PET-MAD-S 1.6 (machine-learned potential) predicts that neutral carbon on the silicon site (C_Si) in NbSiC2 (P63mc) (32-atom cell, from the pure elements) has a formation energy of 4.9 eV.
As measured, AlN (F-43m) has a smallest direct gap of 5.93 eV (film, spectroscopic ellipsometry). DFT-HSE06 predicts that the (110) surface of rock-salt AlN (5.7 Å film) has a calculated lowest direct bandgap of 1.955 eV.
rev-vdW-DF2 predicts that a two-dimensional crystal of PtHfS2Se2 (Pm) (1 layer) (remark: doubtful) has a valence band maximum below the vacuum level of 5.9 eV.
DFT (LDA) predicts that WGe2 (I4/mmm) (remark: doubtful: it includes the strain energy of another functional's geometry) has a formation enthalpy of 0.0 eV atom⁻¹.
optB86b-vdW predicts that the (001) surface of scheelite-type WSrO4 (11.8 Å film) has a valence band maximum below the vacuum level of 7.3 eV.
RPBE predicts that the neutral copper interstitial (Cu_i) in Mo4STe7 (P3m1) (36-atom cell) (remark: doubtful) has a net μ_spin per cell of 0.352 μ_B and a largest local magnetic moment (spin contribution) of 0.171 μ_B.
r²SCAN+D3(BJ) predicts that Bi substituting for S (next to 1 Nb and 2 W) in a sheet of NbW2S6 (1 in 30) (remark: doubtful) has a vacuum work function of 5.8 eV.
DFT-r2SCAN predicts that Au5W3 (Im-3m) has a density of states within about 0.4 eV of the Fermi energy of 0.937 states/eV per atom.
HSE06@PBE predicts that neutral tellurium on the arsenic site (Te_As) in a sheet of As2Te3 (30-atom cell) (remark: doubtful) has a valence band maximum below the vacuum level of 4.8 eV.
HSE06@PBE gives a sheet of Mo3SSe5 (Cm) (3 layers) a calculated lowest direct bandgap of 1.626 eV.
DFT-PBE gives the (110) surface of bcc Fe (13.8 Å film) a density of states within about 0.2 eV of the Fermi energy of 1.047 states/eV per atom, a spin polarization around the Fermi energy of 23.34 % and a largest local magnetic moment (spin contribution) of 2.488 μ_B.
WC predicts that a neutral missing titanium atom (v_Ti) (next to 6 N) in Ti5CN4 (C2/m) (30-atom cell, from the pure elements) (remark: doubtful: it includes the strain energy of another functional's geometry) has a formation energy of 4.0 eV.
DFT (LDA) predicts that CrWO6 (P4/n) has a mean atomic volume of 12 Å³/atom.
DFT-PBE predicts that a neutral missing zinc atom (v_Zn) in ZnNa2S2 (Ibam) (30-atom cell, from the pure elements) has a formation energy of 3.6 eV.
revPBE predicts that the (11-20) surface of Al2GaP3 (P3m1) (5.8 Å film) (remark: doubtful: it includes the strain energy of another functional's geometry) has a surface energy of 0.8 J/m².
PET-OMat-S (machine-learned potential) predicts that the neutral hydrogen interstitial (H_i) in C (C2/m) (36-atom cell, from the pure elements) (remark: doubtful: it includes the strain energy of another functional's geometry) has a formation energy of 3.2 eV.
HSE06@PBE gives the (110) surface of chalcopyrite SnMgAs2 (10.8 Å film) a calculated lowest direct bandgap of 1.577 eV.
DFT-PBEsol predicts that PtCs2Cl5F (I4mm) has a calculated band gap of 2.0 eV.
DFT-PBE predicts that InAl2GaO6 (Cm) has a mean atomic volume of 11 Å³/atom.
MACE-MPA-0+D3(BJ) (machine-learned potential) gives the (010) surface of MgSiSb2 (Pna21) (9.0 Å film) a surface energy of 0.6 J/m².
DFT-PBEsol predicts that the (110) surface of LaB6 (Pm-3m) (8.8 Å film) has a density of states within about 0.2 eV of the Fermi energy of 0.303 states/eV per atom.
DFT-r2SCAN gives a neutral missing lithium atom (v_Li) in Zn3Li (P63/mmc) (24-atom cell) (remark: doubtful) a density of states within about 0.4 eV of the Fermi energy of 0.224 states/eV per atom.
PW91 gives the (010) surface of LiAsSe2 (Cc) (5.4 Å film) an E_vac − E_CBM of 4.3 eV.
PET-MAD-S 1.6+D3(BJ) (machine-learned potential) predicts that the (11-20) surface of Ga5P2As2Sb (R3m) (8.1 Å film) has a surface energy of 0.8 J/m².